Crystal  Symmetry  System  lab value  Method  Remark  Result
CaO  -  uniaxial [110] strain of -0.8%  unstrained CaO (Fm-3m): band gap 6.9 eV (direct, from optical data)  TPSSh  -  calculated VBM–CBM gap 4.67 eV
Ba2ZnO3  Pnma  -  -  rigid-ion Morse (force field)  -  K0 68 GPa
tetragonal Ti2Au2Cu2InAl  P-4m2  -  -  PET-OMat-S (machine-learned potential)  -  G_VRH 32.06 GPa; Young's modulus (Voigt–Reuss–Hill average) 88.60 GPa; second-order elastic constant C11 195.8 GPa; second-order elastic constant C12 60.68 GPa; second-order elastic constant C13 118.1 GPa; second-order elastic constant C33 140.9 GPa
monoclinic Pb2Sn2S3Se  Cm  -  -  DFT-LDA  doubtful: it includes the strain energy of another functional's geometry  formation enthalpy -0.51 eV atom⁻¹
GaBNSb  Pmc21  -  -  BEEF-vdW  -  volume per atom 17.7 Å3/atom
Pd8Te  I4/mmm  +1% uniaxial strain along [001]  -  DFT (PBEsol)  -  lowest zone-centre optic mode frequency (negative when imaginary) 75.84 cm^-1
monoclinic PbCd3Se2S2  C2  [001]–[010] shear strain: +4.5%  -  SevenNet-l3i5 (machine-learned potential)  -  strain energy 1.673 meV/atom; τ_shear 0.400 GPa
monoclinic AuCuGa2TeSe3  Cm  -  -  DFT (PBEsol)  -  formation enthalpy -0.31 eV atom⁻¹
rhombohedral Cs3Cu3As2  R-3m  -  -  r2SCAN+rVV10  -  volume per atom 29.4 Å3/atom
AgInTe2  I-42d  -0.8% biaxial strain in the (100) plane  unstrained AgInTe2 (I-42d): volume 33.02 Å³/atom (diffraction)  MACE-MPA-0 (machine-learned potential)  -  volume per atom 34.9 Å3/atom
rock-salt GeS  Fm-3m  -  GeS (Pnma): smallest direct gap 1.6 eV (single crystal, room-temperature absorption)  TASK  doubtful: the gap is so narrow that the bands may be crossed or inverted  calculated lowest direct bandgap 0.107 eV
triclinic CuAgGa2S2Se2  P1  -  -  GW (G0W0@r2SCAN)  -  calculated VBM–CBM gap 1.33 eV